First-principles data

crystal & space group & system & theory & remark & result & experiment \\
\hline
orthorhombic Ga3PAs2 & #44 & (010) slab, 5.9 Å slab & HSE06@PBE & - & ionization potential 5.6 eV & - \\
TaW & - & (100)-oriented film, ~8 Å thick, outermost Ta replaced by Mo & DFT (r2SCAN) & - & calculated band gap 0.0 eV & - \\
rhombohedral InGa2Al2N5 & #160 & neutral V(Ga) defect (site 2 of 2), 30-atom simulation cell & DFT (PBEsol) & doubtful: the moment doesn't fit the electron count, so bands are partly filled on this k-mesh & net spin moment of the cell 2.75 μB; largest spin moment on one atom 0.439 μB & - \\
rhombohedral ZrNbCN & #160 & - & DFT (PBEsol) & - & volume 11 Å³ per atom & - \\
GeSe2 & Pa-3 & (110) surface, 7.2 Å film & DFT (PBEsol) & - & work function 4.8 eV & - \\
rhombohedral AlCu & #166 & Ga(Al) defect, substituted fraction x = 1/16 & DFT (r2SCAN) & doubtful: it includes the strain energy of another functional's geometry & substitution energy 0.2 eV & - \\
monoclinic HfZrO4 (HZO) & #11 & (010) slab, 7.1 Å slab & PBE0@PBE & - & calculated smallest direct gap 6.194 eV & - \\
K2Pb2PSb & P3m1 & Si substituting for P, 1 in 4 & DFT (PBE) & doubtful & net spin moment of the cell 0.321 μB; largest spin moment on one atom 0.052 μB & - \\
orthorhombic HfTiSi4 & #22 & (110) slab, 4.3 Å slab & DFT (PBEsol) & doubtful & work function 3.8 eV & - \\
tetragonal CsFe2As2 & #139 & (101) slab, 10.8 Å slab & DFT (r2SCAN) & doubtful & work function 3.6 eV & CsFe2As2 (122-type iron arsenide, I4/mmm): work function = 1.3 eV ((001) face, photoemission spectroscopy) \\
Y3In2N5 & R-3m & (11-20) surface, 5.2 Å film & DFT (r2SCAN) & - & ionization potential 3.5 eV & - \\
trigonal GaAlNP & #156 & (11-20) slab, 3.5 Å slab & DFT (PBE) & doubtful: it includes the strain energy of another functional's geometry & surface energy 0.4 J/m² & - \\